First-principles data

* monoclinic PbSi$_{7}$ [Pm]: GGA-PBEsol (remark: doubtful: it includes the strain energy of another functional's geometry) E$_{form}$ 0.16 eV/atom
* dyscrasite (Ag$_{3}$Sb) [Pmm2]: MACE-MPA-0 (machine-learned potential) E$_{form}$ 0.06 eV/atom [experimental value: formation enthalpy = 0.841 kJ/mol (298.15 K, solid-state galvanic cell)]